Calculated properties

When CrB-type YGe is calculated with DFT (LDA), the atomic volume is 22 Å³ per atom.

When B2 ScPt (Pm-3m) is calculated with DFT-r2SCAN, the atomic volume is 18 Å³ per atom. As measured, it has a volume of 17.45 Å³/atom (diffraction).

We ran DFT-HSE06 on InGa5Sb6 (P3m1) and found that its atomic volume is 30 Å³ per atom.

We ran DFT-r2SCAN on B4N3P (Cm, #8) and found that its atomic volume is 7 Å³ per atom.